Computed values

| Compound | Symmetry | System | Theory | Remark | Result | measured |
|---|---|---|---|---|---|---|
| rhombohedral Cr1 Ir2 Pd1(11-20) surface | R-3m, #166 | d_slab = 6.7 Å | PBEsol | - | DOS within ~0.2 eV of E_F 1.164 states/eV per atom | - |
| SbInSeTe2 | R3m | sheet, 1 layer | r²SCAN+D3(BJ) | - | average nearest-neighbor distance 2.923 Å; vertical distance between the top and bottom atoms 6.787 Å; length of lattice vector a 4.182 Å | - |
| rhombohedral B2 Ge1 Mn1 O6 | R-3, #148 | Sn at the B position (Sn_B), 1-in-8 replacement | HSE06 | doubtful: it includes the strain energy of another functional's geometry | substitution energy E_sub 7.43 eV | - |
| tetragonal ordered ZnS0.25Se0.25Te0.5 | I-42m, #121 | - | PBEsol | - | atomic volume 24.2 A^3/atom | - |
| tetragonal Au3 Hf2(100) surface | P4/nmm, #129 | d_slab = 5.3 Å | TM | - | workfunction 4.12 eV | - |
| monoclinic ordered Al0.5Ga0.5SbO4 | Cm, #8 | - | r²SCAN | - | atomic volume 12.1 A^3/atom | - |
| hexagonal ordered ZrPtGa0.5Al0.5 | P-6m2, #187 | Si at the Ga position (Si_Ga), 1-in-6 replacement | HSE06 | - | DOS within ~0.4 eV of E_F 0.517 states/eV per atom | - |
| In5P2As3 | I-4m2 | (100) surface, 4.2 Å film | HISS | - | theoretical lowest direct band-gap energy E_dir 2.521 eV | In5P2As3 (alloy, F-43m): band gap = 0.79 eV (film, 77 K, photoluminescence) |
| monoclinic Ag1 O8 P2 Rh1 | C2/m, #12 | neutral P vacancy defect (Vac_P), 36-atom simulation cell, with respect to the elemental phases | r²SCAN | doubtful: it includes the strain energy of another functional's geometry | formation enthalpy 9.60 eV | - |
| tetragonal Co1 Cs1 K2 O2 | I4/mmm, #139 | - | PBEsol+U | - | theoretical widest band gap in the vicinity of the Fermi level 1.431 eV; theoretical HOMO-LUMO gap 1.431 eV | - |
| hexagonal Al3 La3 Rh1 Sn2 | P-62m, #189 | - | SevenNet-0 (machine-learned potential) | - | B_0 62 GPa | - |
| tetragonal Ag3 Ca2 Sc1 | P4/mmm, #123 | In at the Ag position (In_Ag) (14-fold site), 1-in-12 replacement | HSE06 | - | DOS within ~0.4 eV of E_F 0.597 states/eV per atom | - |
| orthorhombic Hf1 Ir1 Mn3 Ti3 | Pmmm, #47 | - | SevenNet-0 (machine-learned potential) | - | VRH shear modulus G 51.81 GPa; Young's modulus (Voigt–Reuss–Hill average) 142.4 GPa; highest zone-center phonon frequency of the computed cell 290.8 cm-1; mixing energy relative to Hf4Mn3Ir and Ti4Mn3Ir in the Pmmm structure 41.00 meV/atom; Poisson's ratio from the Hill-averaged bulk and shear moduli 0.374; polycrystalline longitudinal elastic wave velocity v_l 5.101 km/s | - |
| rhombohedral Co2 Fe1 Ni4(11-20) surface | R3m, #160 | d_slab = 3.7 Å | PBEsol | - | net magnetization 1.36 Bohr magnetons per atom | - |
| Ba2CaTcO6 | I4/m | - | r²SCAN | - | theoretical bandgap energy 0.00 eV | - |
| CoSn2 | I4/mcm | Ge substituting for Co, 1 in 8 | PBEsol | - | DOS within ~0.4 eV of E_F 0.566 states/eV per atom | - |